Calculated properties

## Sn$_2$Si$_7$C [R3m, #160]
MACE-MPA-0 (machine-learned potential) results
remark: without LO-TO splitting
top optical phonon: 561 cm-1

## GaW$_2$C [R3m, #160], +2.4% equibiaxial strain in (0001), other strain components zero
DFT-HSE06 results
computed band gap: 0.00 eV

## In2Al3P4Sb [R3m], -1% biaxial strain in the (11-20) plane
PET-OMat-S (machine-learned potential) results
lowest optical phonon at the zone centre (negative if imaginary): 39.42 cm⁻¹

## HgNa$_4$Sb$_2$ [R-3m, #166]
DFT-PBEsol results
hole mass (harmonic mean over directions): 0.497 m_e

## CuGa3As2Te2 [P-4m2], -0.5% biaxial strain in the (110) plane
HISS results
volume: 24.6 Å³/atom

## MgCa$_3$PSbI$_2$ [Pm, #6]
DFT-r2SCAN results
energy of formation: -1.44 eV/atom

## AlWNb$_2$C$_2$ [P6$_3$mc, #186]
PET-OMAD-S (machine-learned potential) results
elastic constant C44: 152.1 GPa
Poisson's ratio (Hill average): 0.258
longitudinal speed of sound in a polycrystal: 6.291 km/s
transverse speed of sound in a polycrystal: 3.593 km/s
elastic Debye temperature: 508.2 K

## AgRuSc$_2$C [P4/mmm, #123]
RPA@r2SCAN results
energy of formation: -0.40 eV/atom

## MnMo2Al3 [Cmmm]
DFT-r2SCAN results
remark: not the ground state
density: 6.173 g/cm³
mean distance to the nearest neighbour: 2.683 Å
lattice constant a: 3.443 Å
lattice constant b: 12.45 Å
lattice constant c: 4.115 Å
mean distance from the Mo site to its 12 nearest neighbours: 2.768 Å

## RhVSb [F-43m, #216]
optPBE-vdW results
density of states within about 0.2 eV of the Fermi level: 0.969 states/eV per atom
mean Fermi velocity: 1.430 10⁵ m/s
spin polarisation near the Fermi level: 99.92 %
largest spin moment on one atom: 1.131 μB

## GaTlSSe [R3m, #160]
r2SCAN+D3(BJ) results
remark: without LO-TO splitting
top optical phonon: 292 cm-1

## MgSO$_4$ [Pmn2$_1$, #31]
DFT-r2SCAN results
remark: without LO-TO splitting
top optical phonon: 1235 cm-1
experimental value: MgSO4 (Pnma): highest zone-centre phonon 1256 cm⁻¹ (powder, Raman spectroscopy)

## SiGe [P-3m1]
DFT-PBEsol results
remark: without LO-TO splitting
top optical phonon: 479 cm-1
experimental value: Si0.5Ge0.5 (diamond-type random alloy, Fd-3m): highest zone-centre phonon 490 cm⁻¹ (film, 300 K, Raman scattering)

## Cu$_2$LiKBr$_4$ [I222, #23], [010] axis strained uniaxially by +0.5%
DFT-PBEsol results
remark: without LO-TO splitting
top optical phonon: 304 cm-1

## inverse spinel SnMg$_2$O$_4$ [Imma, #74]
DFT-r2SCAN results
volume: 11.5 Å³/atom

## Cu$_2$NiSc$_3$ [Cmmm, #65]
DFT-r2SCAN results
lowest optical phonon at the zone centre (negative if imaginary): 47.67 cm⁻¹